Calculated properties

Mg3Sb2O8 in Cmce / MS-PBEl / conduction-band effective mass 0.34 m_0
C8H16N2O8S2 in P-1 / rVV10 (remark: doubtful: the cell isn't fully relaxed) / mean atomic volume 9.0 Å^3/atom; vs experiment: volume = 9.32 Å³/atom (295 K, diffraction)
VSb2S6 in R3 / LDA (remark: doubtful: it includes the strain energy of another functional's geometry) / formation energy -0.42 eV atom⁻¹
KC2N2I in C2/m, -1% uniaxial deformation along [010] / HSE06 / computed minimum vertical band gap 6.023 eV
MgGa2SnN4 in Pmm2, -3.6% uniaxial strain along [010], other dimensions held / PBEsol / computed minimum vertical band gap 0.660 eV
Ni5Cu4Sn2Sb in P3m1 / LDA / DOS within ~0.4 eV of E_F 0.563 states/eV per atom
HfSnK2Se4 in Cmmm, P2/m-type order, 62% pairs of dissimilar atoms / r²SCAN / computed E_g 0.61 eV
PbGe4 in R-3m / PBEsol / formation energy 0.12 eV atom⁻¹
C15 Al2Sc, at the lattice parameters of UAl2 / PBEsol / DOS within ~0.2 eV of E_F 0.640 states/eV per atom
Cd5Ir2Ba in Immm / r²SCAN / mean atomic volume 23.8 Å^3/atom
AlPtZr in P-62m, -3% uniaxial deformation along [1-100] / r²SCAN / average transverse strain 1.201 %
NiCo2Fe in P2/m / LDA / mean atomic volume 10.2 Å^3/atom
Ti3Rh2Ni in P-3m1 / PBEsol / mean atomic volume 14.1 Å^3/atom
Sn3O4 in P21/c, +0.75% uniaxial deformation along [001] / r²SCAN+rVV10 / conduction-band effective mass 0.53 m_0
Ba2SBr2 in R-3m, on the lattice of Pb2SBr2 / r²SCAN+rVV10 / C33 72.59 GPa / C44 28.85 GPa / Poisson's ratio (Hill) 0.380
μ-Ni7Ta6 / EAM (force field) / C44 34.94 GPa / Poisson's ratio (Hill) 0.356 / longitudinal sound velocity v_l (polycrystalline) 4.070 km s⁻¹ / transverse wave speed c_T in a polycrystalline solid 1.926 km s⁻¹ / Θ_D (elastic) 270.0 K
Al2NiTi2 in R3m / PBEsol / mean atomic volume 15.0 Å^3/atom
In3Al2N2As3 in R3m, on the lattice of In3Al2N2P3 / r²SCAN / computed E_g 0.00 eV
CdCuAgSiS4 in I-4 / r²SCAN / lattice parameter a 5.556 Å / lattice parameter c 10.66 Å / mass per unit volume 4.444 g/cm³ / mean nearest-neighbour distance 2.264 Å
Ni5InP in P4/mmm / OFR2 / DOS within ~0.2 eV of E_F 0.231 states/eV per atom
InSb3STe5 in Cm / BEEF-vdW / formation energy -0.18 eV atom⁻¹
Ag3LaGa2O6 in C2/m, -2% uniaxial strain along [100] / PBEsol (remark: doubtful) / direction-averaged hole mass m_h (harmonic mean) 1.849 m_0
IrPtNi4Al6 in I4mm / PET-OMat-S (machine-learned potential) / arithmetic mean of the Voigt and Reuss shear moduli 52.61 GPa / Hill Young's modulus E_H 143.2 GPa / C11 281.2 GPa / C12 68.65 GPa / C13 162.6 GPa / C33 195.4 GPa
Sr3V2O8 in R-3m / evGW0@PBEsol / computed E_g 6.75 eV; vs experiment: optical gap = 3.75 eV (powder, diffuse reflectance edge)